Calculations on USrBa₂O₆ [#14] (carriers: electrons) with HSE06 with spin-orbit coupling where it matters, at 300 K yield a conduction-band DOS effective mass from HSE06 of 23.74 mₑ.
Calculations on SrCeO3 [Pnma] with HSE06, with r2SCAN's spin-orbit correction yield a calculated bandgap of the photodiode absorber of 4.09 eV.
Calculations on K2SnO3 [Pnma] with AMSET without the carriers' screening of phonons (r2SCAN's bands fitted to HSE06's, with spin-orbit coupling) yield a Fröhlich scattering fraction for electrons in the impurity-free crystal at 900 K of 99 %, a thermoelectric power factor (PF) anisotropy ratio, best/worst axis, with electron doping optimised for the best axis (AMSET, T = 900 K) of 1.7, an AMSET power factor at 900 K and optimal electron doping along the most favourable axis of 2.3 μW/(cm K²), an electrical conductivity at an electron concentration of 10¹⁹ cm⁻³ and 900 K (AMSET) of 8 S/cm and a μ_n from AMSET at 900 K and 10¹⁹ electrons/cm³ of 5 cm2/V·s.
With r2SCAN meta-GGA, we obtain for Sn₄InTe₅ [#166] a shear modulus of 23 GPa and an E of 59 GPa.
With Boltzmann equation in r2SCAN, with Pt's mass set to 58.7, we obtain for half-Heusler yttrium platinum antimonide (temperature: 300, mass of: Pt, mass: 58.7) an average lattice thermal conductivity at 300 K (BTE, r2SCAN) with the atomic mass of one element changed of 8.13 W/m-K, a maximum directional κ_L at 300 K from the r2SCAN phonon Boltzmann transport equation with one element's mass modified of 8.13 W/m-K, a r2SCAN BTE phonon thermal conductivity κ_ph in the direction of poorest heat conduction at 300 K, with one element assigned a different mass of 8.13 W/m-K, a r2SCAN-BTE phonon thermal conductivity anisotropy factor (highest/lowest direction) at 300 K after changing the atomic mass of one element of 1.00, a r2SCAN BTE isotope-pure κ_ph at T = 300 K, averaged over directions, with one element assigned a different mass of 8.16 W/m-K and a mean relative phonon linewidth at 300 K (BTE, r2SCAN, one element's mass changed) of 1.14 %.
Calculations on Ga₂CaLi₃ [#12] with r2SCAN meta-GGA yield a bulk modulus of 32 GPa.
Calculations on Nb2S [C2/m] with r2SCAN meta-GGA yield a mean atomic volume of 17.7 Å³/atom.
With r2SCAN meta-GGA, we obtain for the (010) surface of marcasite-type RuTe2 [Pnnm] a surface energy γ of 1.03 J/m2.
Calculations on Al₃Hf₃C₅ [#194] with r2SCAN meta-GGA yield a crystallographic density D_x of 8.60 g/cc, an energy relative to competing phases of -4 meV per atom, an atomization energy per atom of 6.89 eV atom⁻¹ and a DOS at the Fermi level of 0.07 per eV per atom.
Calculations on K2NiF4-type calcium orthosilicate with r2SCAN0 yield a net magnetization of 0.00 μB/atom.
With r2SCAN meta-GGA, we obtain for RhV₂C [#194] a mean atomic volume of 11.4 Å³/atom.
Calculations on Y₄BaSi₅O₁₇ [#11] with r2SCAN meta-GGA yield a crystallographic density D_x of 4.16 g/cc, an energy relative to competing phases of 0 meV per atom and an atomization energy per atom of 6.81 eV atom⁻¹.
Calculations on a (112)-oriented IrNiScSi₃ surface [#139] (nonmagnetic calculation) with r2SCAN meta-GGA yield a surface energy γ of 1.59 J/m2.
Calculations on strontium zincate [#26] with G0W0 with spin-orbit coupling yield a calculated E_gap of 3.53 eV. Experiment gives SrZnO2 (Pnma) a band gap of 3.95 eV (nanostructure, optical absorption edge).
With Boltzmann equation in r2SCAN, with Cu's mass set to 157.7, we obtain for InHgCuTe₃ [#20] (temperature: 300, mass of: Cu, mass: 157.7) (remark: without scattering by electrons) an average lattice thermal conductivity at 300 K (BTE, r2SCAN) with the atomic mass of one element changed of 1.53 W/m-K, a maximum directional κ_L at 300 K from the r2SCAN phonon Boltzmann transport equation with one element's mass modified of 1.71 W/m-K, a r2SCAN BTE phonon thermal conductivity κ_ph in the direction of poorest heat conduction at 300 K, with one element assigned a different mass of 1.20 W/m-K, a r2SCAN-BTE phonon thermal conductivity anisotropy factor (highest/lowest direction) at 300 K after changing the atomic mass of one element of 1.43, a r2SCAN BTE isotope-pure κ_ph at T = 300 K, averaged over directions, with one element assigned a different mass of 1.54 W/m-K and a BTE-calculated LTC along the a axis at 300 K using r2SCAN with one element assigned a different mass of 1.20 W/m-K.
With HSE06 hybrid DFT, we obtain for GaZnAsS [#160] a calculated minimum direct band gap of 1.84 eV, a crystallographic density D_x of 4.66 g/cc and an energy relative to competing phases of 39 meV per atom.
With r2SCAN meta-GGA, we obtain for NbZrC₂ [#141] a bulk modulus of 270 GPa.
With r2SCAN meta-GGA, we obtain for the (11-20) surface of TmPdZn [P-62m] a surface energy γ of 1.34 J/m2.
Calculations on ThCo2Sn2 [P4/nmm] with r2SCAN meta-GGA yield a crystallographic density D_x of 9.79 g/cc, an energy relative to competing phases of 89 meV per atom, an atomization energy per atom of 4.64 eV atom⁻¹ and a DOS at the Fermi level of 0.57 per eV per atom.
Calculations on IrLi [#187] with the bands' velocities (r2SCAN, with PBEsol's spin-orbit correction) yield a Drude plasma frequency from r2SCAN, SOC-corrected where applicable of 5.60 eV.
With r2SCAN meta-GGA, we obtain for Zn2GeSiN4 [P21] a static dielectric constant of 9.7.
With HSE06 hybrid DFT, we obtain for Al₂GeTe [#122] a lattice thermal conductivity κ_a at 300 K (Boltzmann transport, HSE06 hybrid functional) of 23.00 W/m-K, a bb component of the lattice thermal conductivity tensor at 300 K (BTE with HSE06 force constants) of 23.00 W/m-K, a c-axis κ_l at T = 300 K obtained by solving the BTE at the HSE06 level of 21.42 W/m-K, a HSE06 BTE mean free path Λ_50 at 50% thermal conductivity accumulation at 300 K of 362.7 nm, an isotopically pure mean κ_L at 300 K (HSE06, BTE) of 23.69 W/m-K and a fractional four-phonon scattering rate Γ_4/Γ_tot of heat-carrying phonons at 300 K from the HSE06 Boltzmann transport equation (BTE) of 9.2 %.
Calculations on Hf₃O₃N₂ [#63] with DD-r2SCANH with spin-orbit coupling yield an E_g^dir − E_g (DD-r2SCANH) of 0.16 eV.
Calculations on Sb₂TeSe₂ [#166] with r2SCAN+rVV10 yield a mean atomic volume of 29.0 Å³/atom. Experiment gives Sb2TeSe2 (R3m) a volume of 28.79 Å³/atom (diffraction).
Calculations on MoSc₂O₆ [#150] (temperature: 300) with Boltzmann equation in the hybrid HSE06 yield a Tr(κ_ph)/3 at 300 K at the HSE06 level of 2.81 W/m-K, a phonon thermal conductivity κ_ph in the direction where it is lowest, from the Boltzmann equation with HSE06 at 300 K of 2.76 W/m-K, a κ_L anisotropy (max/min) at 300 K from the HSE06 phonon BTE of 1.03, a mode-averaged relative phonon linewidth ⟨Γ/ω⟩ (HSE06 + BTE, 300 K) of 4.44 % and a wave-like tunneling fraction of κ_L at 300 K from the Boltzmann transport equation with HSE06 of 28.63 %.
Calculations on YRh2Si [P63/mmc] with r2SCAN meta-GGA yield a calculated E_gap of 0.00 eV.
With Boltzmann equation in r2SCAN+rVV10, we obtain for telluronevskite (Bi₃TeSe₂) a ratio of coherence conductivity κ_c to total lattice thermal conductivity κ_L at 300 K (BTE with the r2SCAN functional) of 9.61 % and a mean phonon Γ/ω (r2SCAN, 300 K) of 3.3 %.
With r2SCAN meta-GGA, we obtain for ZrAg₂Te₃ [#12] a shear modulus of 17 GPa and an E of 44 GPa.
Calculations on Sn₃Zr₅O [#193] (nonmagnetic calculation) with r2SCAN meta-GGA yield a crystallographic density D_x of 7.74 g/cc, an atomization energy per atom of 5.71 eV atom⁻¹ and a DOS at the Fermi level of 0.555 per eV per atom.
Calculations on NbCoO₄ [#12] with r2SCAN meta-GGA yield a maximum directional lattice thermal conductivity at 300 K from the Boltzmann transport equation with r2SCAN of 31.18 W/m-K.
Calculations on In7AlP8 [F-43m] with r2SCAN+rVV10 yield a ΔE_f of -0.39 eV atom⁻¹.
Calculations on Ga₂Sc₅O₂ [#74] with linear response in r2SCAN yield an electron-phonon coupling strength from r²SCAN with any correction for spin-orbit interaction of 0.38.